DFT results

We ran DFT (PBEsol) on tetragonal NaScO2 [I4_1/amd] and found that its atomic volume is 11.2 Å³ per atom. Measurements on NaScO2 (R-3m) find a volume of 11.77 Å³/atom (diffraction).

We ran rSCAN on trigonal Ta3Ti2WN6 [P3] (+2.4% biaxial strain in the (0001) plane) and found that its near-Fermi-level density of states (DOS, window half-width ≈ 0.4 eV) is 0.141 states/eV per atom.